Computed values

[PBEsol] Al₂InN₃ in P3m1, +3% isotropic strain within the (0001) plane: elastic modulus C33 = 329.0 GPa, elastic modulus C44 = 73.26 GPa, ΔE vs. the undeformed cell = 23.18 meV atom⁻¹, mean biaxial stress (tension positive) = 10.05 GPa, VRH Poisson's ratio = 0.259, polycrystalline longitudinal sound velocity = 7.406 km/s
[PBEsol] bcc Ba: density of states within about 0.2 eV of the Fermi energy = 1.230 states/eV per atom, mean Fermi velocity ⟨v_F⟩ = 3.978 10⁵ m/s, orientationally averaged unscreened plasma frequency = 3.043 eV, product of resistivity and electron mean free path, averaged over directions = 22.56 10⁻¹⁶ Ω m²
[PET-MAD-S 1.6 (machine-learned potential)] GaYN₂ in P-4m2: frequency of the lowest Γ-point optical mode (negative values denote imaginary frequencies) = 177.5 cm^-1
[PBEsol] Pt₂Si in I4/mmm, applied [100]–[001] shear of +3.38%: average nearest-neighbor distance = 2.430 Å, shortest center-to-vertex distance in the Pt coordination polyhedron = 2.430 Å, maximum distance from Pt to its first-shell neighbors = 2.972 Å
[PET-OMAD-S (machine-learned potential)] half-Heusler BiCoZr: VRH shear modulus G = 66.01 GPa, E_VRH = 167.9 GPa, elastic modulus C11 = 247.3 GPa, elastic modulus C12 = 60.37 GPa, elastic modulus C44 = 52.15 GPa, VRH Poisson's ratio = 0.272; vs measured: Poisson's ratio = 0.278 (polycrystal, 295 K, ultrasonic speeds of sound)
[HSE06] ordered In₀.₅Al₀.₅Sb in P-4m2: calculated minimum vertical band gap = 1.145 eV
[PBEsol] Mg₂SrN₂ in P-3m1, under uniaxial strain of +1.6% in the [11-20] direction: frequency of the lowest Γ-point optical mode (negative values denote imaginary frequencies) = 132.5 cm^-1, average lattice thermal conductivity at room temperature = 8.958 W/m·K, lattice thermal conductivity κ_⊥ (normal to c) at room temperature = 9.996 W/m·K, c-axis lattice thermal conductivity at room temperature = 6.881 W/m·K, average lattice thermal conductivity of the isotopically pure crystal at room temperature = 9.081 W/m·K
[PBEsol] Mg5Cd in P-62m: volume = 22 Å3/atom